Simulation summary

We ran MACE-MPA-0 (machine-learned potential) on GeSi3 in Pmn21 (+1.5% biaxial strain in the (001) plane, other dimensions held) (remark: without LO-TO splitting) and found that its top zone-centre optical mode is 385 1/cm. Experimentally, Si0.75Ge0.25 (diamond-type random alloy, Fd-3m) has a highest zone-centre phonon of 502 cm⁻¹ (film, 300 K, Raman scattering).
When ordered InP0.5Sb0.5 in P3m1 is calculated with PET-OMAD-S (machine-learned potential) (remark: without LO-TO splitting), the top zone-centre optical mode is 289 1/cm.
We ran PET-OMat-S (machine-learned potential) on WSiC2 in P63mc (remark: without LO-TO splitting) and found that its top zone-centre optical mode is 802 1/cm.
When TiC in Fm-3m (on the lattice of VC) is calculated with DFT-PBE (remark: without LO-TO splitting), the top zone-centre optical mode is 642 1/cm.
When VWCAs in R3m is calculated with PET-OMAD-S (machine-learned potential) (remark: without LO-TO splitting), the top zone-centre optical mode is 702 1/cm.
When ordered Al0.75In0.25As in P-43m is calculated with GFN1-xTB (tight binding) (remark: without LO-TO splitting), the top zone-centre optical mode is 355 1/cm.
We ran PET-OMAD-S (machine-learned potential) on ZrSi5Ge6 in C2 (remark: without LO-TO splitting) and found that its top zone-centre optical mode is 383 1/cm.
When ordered W0.5Mo0.5SSe in Cm (+3.6% shear strain between [010] and [001]) is calculated with PBE+D3(BJ) (remark: without LO-TO splitting), the top zone-centre optical mode is 429 1/cm.
When In4S5Se in C2 is calculated with DFT-r2SCAN (remark: without LO-TO splitting), the top zone-centre optical mode is 334 1/cm.
We ran DFT-PBE on a free-standing 2D crystal of MoSe2 (+1% uniaxial strain along a shortest lattice vector, other dimensions held) (remark: without LO-TO splitting) and found that its top zone-centre optical mode is 343 1/cm.
When TiPb2TaO6 in Fm-3m is calculated with SevenNet-0 (machine-learned potential) (remark: without LO-TO splitting), the top zone-centre optical mode is 750 1/cm.
When ZnSiN2 in R3m is calculated with DFT-PBE (remark: without LO-TO splitting), the top zone-centre optical mode is 985 1/cm.
When SrAs2O6 in P-31m (at 8 GPa) is calculated with DFT-PBE (remark: without LO-TO splitting), the top zone-centre optical mode is 745 1/cm.
We ran MACE-MPA-0 (machine-learned potential) on MnZn in Pm-3m (remark: without LO-TO splitting) and found that its top zone-centre optical mode is 221 1/cm.
We ran MACE-MPA-0 (machine-learned potential) on Sc2YLuO6 in Pm (remark: without LO-TO splitting) and found that its top zone-centre optical mode is 573 1/cm.
When NbGa3 in I4/mmm is calculated with DFT (LDA) (remark: without LO-TO splitting), the top zone-centre optical mode is 255 1/cm.
When 3R-WS2 (+1.2% shear strain between [1-100] and [0001]) is calculated with PBE+D3(BJ) (remark: without LO-TO splitting), the top zone-centre optical mode is 433 1/cm. In the lab, WS2 (P63/mmc) shows a highest zone-centre phonon of 438 cm⁻¹ (at 300 K, by infrared reflectance, on a pressed pellet).
We ran DFT-PBE on L12 Fe3Pt in Pm-3m (remark: without LO-TO splitting) and found that its top zone-centre optical mode is 270 1/cm.
We ran PET-OMat-S+D3(BJ) (machine-learned potential) on LaSc5GaN7 in Cm (remark: without LO-TO splitting) and found that its top zone-centre optical mode is 629 1/cm.
We ran MACE-MPA-0 (machine-learned potential) on CoNiCu in C2 (remark: without LO-TO splitting) and found that its top zone-centre optical mode is 256 1/cm.
We ran MACE-MPA-0 (machine-learned potential) on InCuGa2O4 in P-6m2 (remark: without LO-TO splitting) and found that its top zone-centre optical mode is 670 1/cm.
We ran DFT-PBEsol on ZrWC2 in P-6m2 (remark: without LO-TO splitting) and found that its top zone-centre optical mode is 697 1/cm.
We ran PET-OMat-S (machine-learned potential) on HfV2O6 in C222 (remark: without LO-TO splitting) and found that its top zone-centre optical mode is 955 1/cm.
When ordered WGe0.5Si0.5O4 in C2/m is calculated with SevenNet-0 (machine-learned potential) (remark: without LO-TO splitting), the top zone-centre optical mode is 784 1/cm.
When ordered In0.4Ga0.2Al0.4P in R3m (+2.4% uniaxial strain along [1-100]) is calculated with DFT-r2SCAN (remark: without LO-TO splitting), the top zone-centre optical mode is 457 1/cm.
We ran DFT (LDA) on a free-standing 2D crystal of Si3H (remark: without LO-TO splitting) and found that its top zone-centre optical mode is 2102 1/cm.
We ran Tersoff (force field) on wurtzite ZnO in P63mc (+1% uniaxial strain along [1-100]) (remark: without LO-TO splitting) and found that its top zone-centre optical mode is 676 1/cm. When ZnO (P63mc) is measured, the highest zone-centre phonon is 552 cm⁻¹ (the silent B1 mode, at 10 K, by inelastic neutron scattering, on a single crystal).
When YIr5 in P6/mmm is calculated with MACE-MPA-0 (machine-learned potential) (remark: without LO-TO splitting), the top zone-centre optical mode is 192 1/cm.
We ran DFT-PBEsol on KCaCO3F in P-6m2 (-2.4% biaxial strain in the (0001) plane) (remark: without LO-TO splitting) and found that its top zone-centre optical mode is 1484 1/cm.
We ran DFT-PBEsol on delafossite LuAgO2 (+1.5% uniaxial strain along [11-20]) (remark: without LO-TO splitting) and found that its top zone-centre optical mode is 618 1/cm.
We ran optB88-vdW on zinc-blende GaSb in F-43m (remark: without LO-TO splitting) and found that its top zone-centre optical mode is 215 1/cm. When it is measured, the highest zone-centre phonon is 226 cm⁻¹ (by Raman scattering, on a bulk sample).
When ordered Hg0.5Zn0.5Se0.5Te0.5 in R3m (-3% biaxial strain in the (10-10) plane, other dimensions held) is calculated with Stillinger-Weber (force field) (remark: without LO-TO splitting), the top zone-centre optical mode is 324 1/cm.